RuNi2Al3 (space group #164) by SevenNet-l3i5 (machine-learned potential) -> cell volume per atom 12.5 Å³/atom
Sc2Ni2Zn (space group #71), -0.75% biaxial strain in the (010) plane by PET-OMAD-S (machine-learned potential) -> cell volume per atom 15.2 Å³/atom
TiMnTe4 (space group C2/m) by r2SCAN+rVV10 -> cell volume per atom 27.2 Å³/atom
Ni3FePt4 (space group #123) by PET-OMat-S (machine-learned potential) -> cell volume per atom 13.5 Å³/atom
TiTaIrCo5 (space group Pmm2) by PET-OMat-S (machine-learned potential) -> cell volume per atom 12.3 Å³/atom
WRuCo (space group #194) by LDA -> cell volume per atom 12.7 Å³/atom
BeCd3S4 (space group #121), +1% uniaxial strain along [110] by PBEsol -> cell volume per atom 21.5 Å³/atom
YCl3 (space group Pmmn) by optPBE-vdW -> cell volume per atom 28.1 Å³/atom; vs experiment: YCl3 (C2/m): volume = 31.05 Å³/atom (diffraction)